Calculated properties

* ordered Ge$_{0.5}$Si$_{0.5}$O$_2$ in P2$_1$: DFT-PBE average volume per atom 15.4 Å^3/atom
* ScGa in Pm-3m, (110) surface, 4.7 Å film: DFT-PBE γ$_{surf}$ 1.16 J m⁻²
* pyrite palladium diselenide, Se-site Sb (Sb$_{\mathrm{Se}}$), x_Sb = 3.12%: DFT-r2SCAN D(E) averaged from about 0.4 eV below to about 0.4 eV above E$_F$ 0.540 states/eV per atom
* CdSnGe2O7 in C2: DFT-r2SCAN formation energy per atom -1.77 eV atom⁻¹
* cubic cadmium telluride, (110) surface, t$_{film}$ = 9.2 Å: DFT-PBEsol calculated band-gap energy 1.44 eV; vs experiment: bulk CdTe (zinc blende, F-43m): band gap = 1.5 eV
* PbCrO4 in Cmmm, (010) surface, 10.1 Å film: DFT-PBEsol net spin moment 0.31 μ_B/atom
* ordered InSe$_{0.5}$S$_{0.5}$ in R3m: r2SCAN+D3(BJ) average volume per atom 27.9 Å^3/atom
* Al2 Ga1 In3 N6 in Cm, neutral Ga on the In site (Ga$_{\mathrm{In}}$) (site 1 of 3), 36-atom cell, chemical potentials of the pure elements: MACE-MPA-0 (machine-learned potential) formation energy E$_f$ -1.18 eV
* B31 nickel monosilicide: DFT-PBEsol average volume per atom 11.8 Å^3/atom; vs experiment: volume = 12.09 Å³/atom (diffraction)
* C1 N3 Ti4 in R$\bar{3}$m, neutral Ti vacancy (V$_{\mathrm{Ti}}$) (next to 3 C and 3 N), 32-atom cell, chemical potentials of the pure elements: optB88-vdW (remark: doubtful: it includes the strain energy of another functional's geometry) formation energy E$_f$ 5.41 eV
* C1 P2 Sr2 Y2 in P$\bar{6}$m2, neutral Y vacancy (V$_{\mathrm{Y}}$) (3-fold site), 28-site supercell: DFT-PBEsol mean radial displacement of the defect's first coordination shell (positive outward) 0.297 Å, maximum atomic displacement in the host lattice 0.297 Å
* Bi1 Sb1 Te3 in R3m, ultrathin sheet, 1 ML: r2SCAN+rVV10 calculated smallest valence-to-conduction band gap at the same k-point 1.180 eV
* hessite (silver telluride): DFT-PBEsol average volume per atom 21.8 Å^3/atom; vs experiment: volume = 22.61 Å³/atom (diffraction)
* ordered Mg$_{0.5}$Zn$_{0.5}$Te in P3m1, neutral Te on the Zn site (Te$_{\mathrm{Zn}}$), 36-site supercell: DFT-PBEsol mean radial displacement of the defect's first coordination shell (positive outward) 0.316 Å, maximum atomic displacement in the host lattice 0.425 Å
* ZrTi2N3 in Immm, (001) surface, 4.6 Å film: DFT-PBE γ$_{surf}$ 2.86 J m⁻²
* WZ aluminum arsenide, (10$\bar{1}$0) surface, t$_{film}$ = 10.4 Å: SevenNet-0+D3(BJ) (machine-learned potential) γ$_{surf}$ 0.77 J m⁻²
* ordered W$_{0.5}$Mo$_{0.5}$S$_{0.5}$Se$_{1.5}$ in Pmn2$_1$, ultrathin sheet, thickness of 4 layers: DFT (LDA) (remark: doubtful) CBM effective mass 0.79 mₑ
* Ni1 Pt1 Si2 in Pmn2$_1$, (100) surface, t$_{film}$ = 5.2 Å: DFT-r2SCAN γ$_{surf}$ 1.71 J m⁻²
* Nb1 S4 W1 in P$\bar{6}$m2, S-site P (P$_{\mathrm{S}}$) (next to 3 W), on 1 of 16 sublattice sites: optB88-vdW (remark: doubtful) D(E) averaged from about 0.4 eV below to about 0.4 eV above E$_F$ 0.469 states/eV per atom
* C5 Pb2 Si3 in C2, (100) surface, t$_{film}$ = 15.0 Å: DFT (LDA) (remark: doubtful: it includes the strain energy of another functional's geometry) γ$_{surf}$ 1.78 J m⁻²
* Al5 Ga1 N6 in P31m, N-site C (C$_{\mathrm{N}}$) (site 2 of 3), x_C = 16.7%: DFT-PBE net spin magnetization integrated over the cell 1 μB, maximum spin magnetic moment on a single atom 0.267 μB
* Ni1 Pd1 Si4 in R$\bar{3}$m, neutral Pd self-interstitial (Pd$_{\mathrm{i}}$), 24-atom cell, chemical potentials of the pure elements: DFT-PBEsol formation energy E$_f$ 1.02 eV
* bcc iron in Im$\bar{3}$m, (001) surface, t$_{film}$ = 5.7 Å: DFT-PBE calculated band-gap energy 0.00 eV; vs experiment: bulk Fe (Im-3m): band gap = 0 eV (a metal, no gap)
* CaPbB4C4 in I422: optB88-vdW (remark: doubtful: the cell and its end members may not have kept one structure) mixing enthalpy with respect to I4/mcm CaB$_2$C$_2$ and I4/mcm PbB$_2$C$_2$ 22.60 meV per atom
* ordered FeSe$_{0.5}$Te$_{0.5}$ in Pmmn: DFT-PBEsol (remark: doubtful) net spin moment 0.81 μ_B/atom
* Ba4Se3S5 in P1, Sb substituting for S (site 4 of 5), 1 in 15: DFT-PBE (remark: doubtful: it includes the strain energy of another functional's geometry) ΔE$_{sub}$ 1.67 eV
* TaPtAl2 in Pmc21, (010) surface, 17.0 Å film: PET-MAD-S 1.6 (machine-learned potential) γ$_{surf}$ 2.40 J m⁻²
* Ge3Si3N8 in R-3m, S substituting for N (next to 2 Ge and 2 Si), 1 in 16: DFT-PBEsol ΔE$_{sub}$ 3.30 eV
* Mo1 Se1 Te1 in P$\bar{3}$m1, Se-site Bi (Bi$_{\mathrm{Se}}$), on 1 of 8 sublattice sites: PBE+D3(BJ) calculated HOMO-LUMO energy gap ΔE$_{HL}$ 0.000 eV
* ditantalum silicide (Ta$_2$Si) in I4/mcm, neutral Si vacancy (V$_{\mathrm{Si}}$), in the tantalum-rich limit, using a cell of 24 atoms: PET-MAD-S 1.6 (machine-learned potential) formation energy E$_f$ 1.31 eV
* YB12 in Fm-3m, (001) surface, 3.7 Å film: DFT (LDA) vacuum work function 6.02 eV; vs experiment: YB12 (Fm-3m): work function = 4.59 eV (298 K)
* ordered NbWS$_{3.5}$Se$_{0.5}$ in Pm: PBE+D3(BJ) average distance from Nb to its 6 nearest neighbors 2.470 Å